MgZn2SeTe2 [P3m1] / DFT-PBE / elastic tensor component C$_{13}$: 25.76 GPa / elastic tensor component C$_{33}$: 81.12 GPa / elastic tensor component C$_{44}$: 16.16 GPa / Poisson's ratio ν$_{H}$ in the Hill approximation: 0.307 / isotropic aggregate V$_{P}$: 3.795 km s⁻¹ / transverse wave speed c$_{T}$ in a polycrystalline solid: 2.003 km s⁻¹
Hf6CN3 [Pm], +1.5% biaxial strain in the (100) plane, other dimensions held / DFT-r2SCAN / electronic DOS in a window of about ±0.2 eV centered on the Fermi energy: 0.375 states/eV per atom / half-trace of the in-plane stress tensor (compression negative): 7.664 GPa
CrTiCN [Cm], +1.2% uniaxial strain along [010] / PET-OMat-S (machine-learned potential) / volume: 9.5 A^3/atom
Cd3SeTe2 [Imm2] / HSE06@PBE / calculated energy band gap: 1.21 eV
L12 Pt$_{3}$Fe [Pm-3m] / SevenNet-l3i5 (machine-learned potential) (remark: not the ground state) / volume: 14.8 A^3/atom; vs experiment: volume 14.42 Å³/atom (diffraction)
KAlF$_{4}$ [Cmmm] / DFT-PBEsol / volumetric mass density: 2.706 g/cm3 / mean distance to the closest neighbouring atom: 1.927 Å / unit-cell edge length a: 7.550 Å / lattice parameter b: 7.750 Å / c lattice constant: 2.980 Å / ⟨d⟩ from the K site to its 8 NNs: 2.676 Å
Nb3AsP2 [Cc] / DFT-PBEsol / volume: 16.1 A^3/atom
Cd5PbSe6 [P-3m1] / DFT-PBE / calculated energy band gap: 0.00 eV
Mg$_{2}$SnGeO$_{6}$ [R3] / r²SCAN+rVV10 / reciprocal of the direction-averaged inverse hole effective mass: 1.897 m_e
PbAs$_{2}$S$_{4}$ [Pnma], 8 GPa / DFT (LDA) / calculated minimum direct band gap: 0.667 eV
grattarolaite (Fe3PO7) [R3m], +2.4% biaxial strain in the (0001) plane, other dimensions held / LDA+U (remark: not the ground state; doubtful) / conduction-band effective mass: 2.78 m_e
Y$_{2}$MnFeO$_{6}$ [P-6m2] / DFT-HSE06 (remark: not the ground state) / net magnetic moment μ: 0.90 Bohr magnetons per atom